formula, space group, case, measured, method, calculated smallest direct gap [eV]
Sr2HfPtO6, C2/m, "+3% biaxial strain in the (001) plane, other dimensions held", -, GAM, 1.587
Cs3RbAu2P2, "Pm, #6", (001) plane strained biaxially by -3%, -, HSE06, 1.342
KZrO3, C2/m, -, -, HSEsol+SOC, 5.184
MgGa2Se4, I-42m, on the lattice of MgAl2Se4, "unstrained MgGa2Se4 (defect chalcopyrite-like, tetragonal, I-4): band gap = 2.96 eV (powder, 300 K, UV-Vis-NIR diffuse reflectance)", r2SCAN+D3(BJ), 1.720